At the r2SCAN meta-GGA level, the Sr-Mg-Al compound SrMg6Al2 (space group P4/mmm) shows a unit-cell parameter a of 4.611 Å, a unit cell dimension c of 10.26 Å, a calculated density of 2.188 g/cc, an average nearest-neighbor distance of 2.933 Å, a minimum first-shell distance around Sr of 3.511 Å and a maximum first-shell bond length around strontium of 3.744 Å. At the DFT-LDA level, the mercury bromide HgBr3 (space group C2) (remark: doubtful: it includes the strain energy of another functional's geometry) shows an enthalpy of formation of -0.62 eV/atom. At the vdW-DF-cx level, the hafnium gallium nitride Hf3GaN2 (space group Immm) shows a density of states N(E) averaged over approximately E_F ± 0.2 eV of 0.286 states/eV per atom. At the r2SCAN meta-GGA level, the Pt-Sn compound Pt8Sn (space group I4/mmm) (+1.6% biaxial strain in the (110) plane) shows a density of states N(E) averaged over approximately E_F ± 0.2 eV of 0.977 states/eV per atom, an E_strained − E_unstrained of 4.850 meV/atom and an average in-plane normal stress (+ tensile, − compressive) of 2.765 GPa. According to HSE06+D3, CH4N2Se (space group Pmc2_1) (at 2 GPa) has a calculated band gap of 3.85 eV. At the GGA-PBEsol level, Ge3Si2C (space group P3m1) (at 8 GPa) shows a calculated band gap of 0.00 eV. According to GGA-PBEsol, PuRh2Si2 (space group I4/mmm) (+3% biaxial strain in the (100) plane) (remark: not the ground state) has a calculated band gap of 0.00 eV. According to GGA-PBEsol, In2BiSe (space group R-3m) has a cell volume per atom of 27.1 Å3/atom. At the r2SCAN meta-GGA level, Ni3Co (space group P63/mmc) shows a cell volume per atom of 10.6 Å3/atom. According to LMBJ, double perovskite strontium aluminum niobate (-3% biaxial strain in the (001) plane) has a calculated direct band gap of 3.924 eV. At the r²SCAN+SOC level, the magnesium zinc selenide Mg3Zn4Se7 (space group R3m) shows a m_h* (harmonic average over directions) of 0.409 m_e. At the r2SCAN meta-GGA level, the yttrium scandium gallium nitride YSc4GaN6 (space group P2/m) (+3% uniaxial strain along [100]) shows a maximum first-shell bond length around nitrogen of 2.457 Å and a mean strain normal to the load axis of -0.535 %. According to PET-OMat-S (machine-learned potential), MgGa2Se3Te (space group P1) (P1 order with 42% unlike pairs) has a cell volume per atom of 28.2 Å3/atom. At the GGA-PBEsol level, the Mn-Fe-Pd compound MnFe5Pd2 (space group Pmmm) (+2% biaxial strain in the (001) plane) shows a cell volume per atom of 12.7 Å3/atom. At the r2SCAN meta-GGA level, Ta2Sn2S6TeSe (space group Cm) shows a cell volume per atom of 25.8 Å3/atom. According to GGA-PBEsol, Rb2SiH6 (space group Fm-3m) (-2% biaxial strain in the (111) plane) has a m_h* (harmonic average over directions) of 1.182 m_e, an E_strained − E_unstrained of 2.380 meV/atom and an average in-plane normal stress (+ tensile, − compressive) of -0.871 GPa. According to EAM (force field), the Mo-Au compound MoAu3 (space group I4/mmm) (remark: doubtful: it relaxed to a cell whose proportions differ from the given one's by over 8%) has a bulk modulus B of 155 GPa. Experiment gives unstrained YN (Fm-3m) a smallest direct gap of 1.45 eV (powder, optical absorption edge). According to revM06, rock-salt YN (space group Fm-3m) (+0.8% biaxial strain in the (110) plane) has a calculated direct band gap of 3.258 eV, an E_strained − E_unstrained of 2.142 meV/atom and an average in-plane normal stress (+ tensile, − compressive) of 3.104 GPa. At the vdW-DF-C09 level, Rb2CaSe2O8 (space group R-3m) shows an average electron effective mass of 0.49 m_e. According to r2SCAN meta-GGA, the tungsten silver selenide W6AgSe8 (space group R-3) has a calculated band gap of 0.00 eV. According to AM05, the Pu-Ru compound PuRu (space group Pm-3m) (+2.4% uniaxial strain along [110]) (remark: doubtful; without LO-TO splitting) has a maximum zone-center phonon frequency (no LO-TO splitting) of 128 1/cm. At the GGA-PBEsol level, Sr2AuO2I (space group R-3m) shows a stiffness matrix element C33 of 81.35 GPa, a stiffness matrix element C44 of 13.80 GPa, a Poisson's ratio (Voigt–Reuss–Hill average) of 0.339, a v_L (polycrystal) of 3.466 km s⁻¹, a shear sound speed (polycrystalline) of 1.709 km s⁻¹ and a θ_D^el of 197.4 K. According to r2SCAN meta-GGA, Mo5Ge3 (space group I4/mcm) (+1.5% shear strain between [100] and [001]) has a density of states N(E) averaged over approximately E_F ± 0.4 eV of 0.634 states/eV per atom, an E_strained − E_unstrained of 0.972 meV/atom and a shear stress of 1.395 GPa. At the DD-RSH-CAM+SOC level, the yttrium copper tin sulfide YCuSnS3 (space group P2_1/m) shows a calculated direct band gap of 2.388 eV. Experimentally, C8H20Cu2I2N4S4 (P-1) has a volume of 12.75 Å³/atom (296 K, diffraction). According to rVV10, C8H20Cu2I2N4S4 (space group P-1) has a cell volume per atom of 12.2 Å3/atom. At the vdW-DF2 level, ordered In0.5Ga0.5Sb (space group P3m1) shows a VRH shear modulus G of 17.56 GPa, a Young's modulus (Voigt–Reuss–Hill average) of 44.03 GPa, a stiffness matrix element C11 of 54.51 GPa, a stiffness matrix element C12 of 20.29 GPa, a stiffness matrix element C13 of 12.94 GPa and a stiffness matrix element C33 of 67.14 GPa. At the r²SCAN+D4 level, corundum-type In2O3 (space group R-3c) (+2.25% shear strain between [1-100] and [11-20]) (remark: doubtful) shows a m_h* (harmonic average over directions) of 1.594 m_e. According to r2SCAN meta-GGA, the neptunium nickel silicide NpNi2Si2 (space group I4/mmm) has a net magnetization of 0.00 μB/atom. At the r²SCAN+rVV10 level, the nickel telluride Ni2Te (space group Cmcm) shows a calculated density of 7.856 g/cc, an average nearest-neighbor distance of 2.459 Å, a unit-cell parameter a of 3.600 Å, a b of 15.81 Å, a unit cell dimension c of 3.639 Å and an average distance from the Te site to its 4 nearest neighbors of 2.469 Å. At the MACE-MPA-0 (machine-learned potential) level, the lithium tin lead oxide Li8SnPbO8 (space group Amm2) (remark: without LO-TO splitting) shows a maximum zone-center phonon frequency (no LO-TO splitting) of 627 1/cm. At the MACE-MPA-0 (machine-learned potential) level, the Nb-Cr-Mn compound Nb5CrMn6 (space group Immm) shows a lowest optical phonon frequency at Γ (imaginary shown as negative) of 102.9 1/cm. According to GGA-PBEsol, MgMo5Te8 (space group F-43m) has a lowest optical phonon frequency at Γ (imaginary shown as negative) of 43.30 1/cm.